Computed values

[r2SCAN] TaTiZrSrN₄ in R3m, #160: G-modulus = 145 GPa, tensile modulus = 358 GPa
[r2SCAN+rVV10] Si3C3H in R-3m: G-modulus = 76 GPa, tensile modulus = 183 GPa
[r2SCAN+rVV10] TiTe₂ in P-31c, #163: formation energy from the elements = -0.81 eV atom⁻¹ [measured: TiTe2 (P-3m1): formation enthalpy -50.9 kcal/mol, or -0.736 eV/atom]
[r2SCAN] MgGeO₃(11-20) surface in R3c, #161, against: InP: semi-local DFT ionization potential (IP) = 8.19 eV, χ (semilocal DFT) = 4.65 eV
[HSE06] MoZnN₂ in P6₃/mmc, #194: computed smallest valence-to-conduction band separation at the same k-point = 2.35 eV, computed band gap in the presence of spin-orbit coupling = 0.97 eV
[r2SCAN+U] NiV2O6 in C2/m (remark: the magnetic order is undecided): maximum local magnetic moment = 1.69 μ_B, μ_0M_s = 0.20 T, magnetic energy difference ΔE = E_other − EFM (lowest-energy other order) = 0.0 meV per magnetic atom
[r2SCAN+rVV10] CdCuRhMgSb₂ in Cc, #9: net magnetic moment μ = 0.00 μB/atom
[r2SCAN+rVV10] Hf₄Lu₂SrS₁₂ in P-31m, #162: volume per atom = 24.4 Å³ per atom
[r2SCAN] ordered Cu₃Se₁.₅S₀.₅(111) surface in Cmm2, #35: γ_surf = 0.44 J/m²
[a learned potential, on a structure that the potential relaxed and DFT didn't] V₃KGe₅ in P6/mmm, #191: MLIP-relaxed volume (no DFT relaxation) = 17.65 Å³ per atom, MLIP formation energy (MLIP-relaxed structure, no DFT relaxation) = -0.171 eV atom⁻¹, ML-potential decomposition energy (negative if stable, structure relaxed by the potential and not by DFT) = 104 meV per atom
[r2SCAN+U+rVV10] MnSi₂O₆ in P-1, #2: maximum local magnetic moment = 2.49 μ_B, μ_0M_s = 0.00 T, magnetic energy difference ΔE = E_other − EFM (lowest-energy other order) = -20 meV per magnetic atom
[r2SCAN] Zn₂Pt₅Ge in Pbam, #55: bulk modulus B0 = 211 GPa
[r2SCAN] AlPtNb(11-20) surface in P6₃/mmc, #194: γ_surf = 1.83 J/m²
[an estimate of Ce³⁺'s light (r2SCAN+U ΔSCF and a learned potential's force constants, scaled to measurement)] AlY₂LuO₆ in P2₁/c, #14: estimated Eem (Ce³⁺, 5d→4f) = 3.12 eV
[r2SCAN+rVV10] PtLa₁₂Ca₂Te₁₃ in R-3, #148: G-modulus = 27 GPa, tensile modulus = 70 GPa
[r2SCAN] YBiO3 in P4/nmm: computed smallest valence-to-conduction band separation at the same k-point = 0.57 eV [measured: YBiO3 (defective fluorite-type cubic, Fm-3m): smallest direct gap 3.6 eV (film, spectroscopic ellipsometry and optical transmission)]
[rev-vdW-DF2] InO in I4/mmm, #139: formation energy from the elements = -1.41 eV atom⁻¹
[r2SCAN] PdPtSe2 in P42/m: formation energy from the elements = -0.39 eV atom⁻¹
[HSE06+D3] AgI in P4/nmm, #129: formation energy from the elements = -0.26 eV atom⁻¹ [measured: AgI (phase not stated): formation enthalpy -62.3 kJ/mol (298 K)]
[r2SCAN] AlTaO4 in P3121: crystal density = 4.06 g/cm³, E_compound − E_competing phases = 143 meV per atom, cohesive energy = 6.88 eV atom⁻¹ [measured: AlTaO4 (alumotantite, Pbcn): density 7.47 g/cm³]
[HSE06] LaWN3 in C2/c: net magnetic moment μ = 0.00 μB/atom
[HSE06 with spin-orbit coupling where it matters, at 300 K] Al₂CdO₄ in R-3m, #166: conduction-band DOS effective mass from HSE06 = 0.33 m_e
[r2SCAN+rVV10] MoBi₂₃SbAs₇Te₂₄ in Cm, #8 (remark: the magnetic order is undecided): maximum local magnetic moment = 2.18 μ_B, μ_0M_s = 0.02 T, magnetic energy difference ΔE = E_other − EFM (lowest-energy other order) = 1 meV per magnetic atom
[r2SCAN] ordered WSe₁.₅S₀.₅ in R3m, #160: volume per atom = 21.2 Å³ per atom